According to CHGNet 0.3.0 (machine-learned potential), hexagonal zinc telluride (P6_3mc, no. 186) has a V/N of 30 A^3/atom. In the lab, it shows a volume of 27.59 Å³/atom (diffraction).
According to SevenNet-l3i5 (machine-learned potential), Sc4InSeS2 (P2/m, no. 10) (remark: without LO-TO splitting) has a maximum zone-center phonon frequency (no LO-TO splitting) of 353 cm^-1.
According to GGA-PBEsol, V11Mn (Immm) has a calculated E_gap of 0.0 eV.
At the GGA-PBEsol level, CdAlSbSe (R3m, no. 160) (remark: without LO-TO splitting) shows a maximum zone-center phonon frequency (no LO-TO splitting) of 338 cm^-1.
At the HSE03 level, Mn2HfZr2S8 (C2/m, no. 12) shows a net magnetization of 0.8 Bohr magnetons per atom.
At the r²SCAN level, Cd2SiO4 (I4/mmm) (on the lattice of Ca2SiO4) shows a G_Hill of 77.45 GPa, a VRH Young's modulus of 204.7 GPa, a second-order elastic constant C11 of 259.3 GPa, a second-order elastic constant C12 of 134.3 GPa and a second-order elastic constant C13 of 163.1 GPa.
According to GGA-PBEsol, ordered BeSiP1.5As0.5 (P1, no. 1) (P1 order with 58% unlike pairs) has a harmonic average of the effective mass of holes over crystal directions of 0.312 m₀ and a ΔE relative to the C2 configuration of 37.74 meV atom⁻¹.
At the Stillinger-Weber (force field) level, ordered ZnS0.5Se0.25Te0.25 (I-42m, no. 121) (remark: without LO-TO splitting) shows a maximum zone-center phonon frequency (no LO-TO splitting) of 430 cm^-1.
According to DSH, CH3N3O2Se (P-1) (at 8 GPa) has a calculated E_gap of 6.5 eV.
At the GGA-PBEsol level, Ca3SnNb2O9 (P-3m1, no. 164) shows a density of states N(E) averaged over approximately EF ± 0.4 eV of 0.261 states/eV per atom.
According to HSE, Sc5IrIn4 (P4/mmm, no. 123) (+1% biaxial strain in the (001) plane) has a density of states N(E) averaged over approximately EF ± 0.2 eV of 0.386 states/eV per atom.
At the HSE level, Ba3SiS4O (R3m, no. 160) (at 0.5 GPa) shows an a-axis lattice constant of 9.217 Å, a lattice parameter c of 10.17 Å, a mass density of 3.891 g/cc, a mean NN distance of 2.340 Å, a minimum first-shell coordination distance d_min of S of 2.125 Å and a maximum first-shell bond length around sulfur of 3.544 Å.
At the GGA-PBEsol level, ZnLa2C2 (I4/mmm, no. 139) shows a formation energy from the elements of 0.0 eV atom⁻¹.
According to PET-MAD-S 1.6 (machine-learned potential), ordered Ba0.5Sr0.5HfO3 (P4/mmm, no. 123) has a V/N of 14 A^3/atom.
According to r²SCAN, tin carbide (SnC) (R3m, no. 160) has a formation energy from the elements of 0.7 eV atom⁻¹.
At the PET-OMat-S (machine-learned potential) level, GdPt3Ge (P4mm, no. 99) shows a G_Hill of 54.94 GPa, a VRH Young's modulus of 143.9 GPa, a second-order elastic constant C11 of 184.1 GPa, a second-order elastic constant C12 of 78.49 GPa, a second-order elastic constant C13 of 97.87 GPa and a second-order elastic constant C33 of 227.8 GPa.